DFT-PBEsol run on CuAu-ordered Ga₀.₅Al₀.₅N, +1% biaxial strain in the (001) plane finished: Voigt–Reuss–Hill shear modulus = 110.5 GPa, E_VRH = 277.4 GPa, C11 = 371.2 GPa, C12 = 50.82 GPa, C13 = 149.4 GPa
DFT-PBEsol run on BeHfSi in P63/mmc finished: Voigt–Reuss–Hill shear modulus = 125.8 GPa, E_VRH = 297.2 GPa, C11 = 325.5 GPa, C12 = 75.56 GPa, C13 = 87.31 GPa, C33 = 252.8 GPa
DFT-PBE run on rock-salt NaCl in Fm-3m finished: Voigt–Reuss–Hill shear modulus = 14.27 GPa, E_VRH = 35.67 GPa, C11 = 47.65 GPa, C12 = 11.84 GPa, C44 = 12.25 GPa, max. Γ phonon freq. (computed cell) = 173.3 1/cm [measured: shear modulus 14.71 GPa (300 K), Young's modulus 40.1 GPa, C11 49.4 GPa (295 K), C12 12.3 GPa (rock-salt, single crystal, 293 K), C44 12.6 GPa (single crystal, 298 K, adiabatic)]
PET-OMAD-S+D3(BJ) (machine-learned potential) run on cubic Mg₂SiSe₄ in Fd3̄m finished: Voigt–Reuss–Hill shear modulus = 35.54 GPa, E_VRH = 90.56 GPa, C11 = 108.8 GPa, C12 = 45.77 GPa, C44 = 38.53 GPa, VRH Poisson's ratio = 0.274
DFT-PBEsol run on rhombohedral ZnBeSTe in R3m finished: Voigt–Reuss–Hill shear modulus = 31.63 GPa, E_VRH = 81.34 GPa, C11 = 100.6 GPa, C12 = 41.31 GPa, C13 = 37.23 GPa
PET-OMAD-S (machine-learned potential) run on ilmenite-type MgGeO₃ in R3̄, at 12 GPa finished: Voigt–Reuss–Hill shear modulus = 112.4 GPa, E_VRH = 289.6 GPa, C11 = 417.4 GPa, C12 = 179.0 GPa, C13 = 136.5 GPa, C33 = 332.8 GPa
DFT-PBEsol run on TlBiSe2 in R-3m finished: Voigt–Reuss–Hill shear modulus = 22.83 GPa, E_VRH = 58.08 GPa, C11 = 79.04 GPa, C12 = 22.92 GPa, C13 = 31.66 GPa, C33 = 54.53 GPa
PET-OMAD-S (machine-learned potential) run on greenockite (CdS) finished: Voigt–Reuss–Hill shear modulus = 16.61 GPa, E_VRH = 45.62 GPa, C11 = 83.31 GPa, C12 = 52.23 GPa, C13 = 44.03 GPa, C33 = 94.25 GPa [measured: shear modulus 15 GPa (hexagonal, polycrystal, 293 K), Young's modulus 42 GPa (hexagonal, 293 K, polycrystal average from single-crystal data), C11 83.1 GPa (single crystal, 298 K), C12 58.1 GPa (wurtzite, 300 K), C13 47.3 GPa, C33 93.7 GPa (wurtzite)]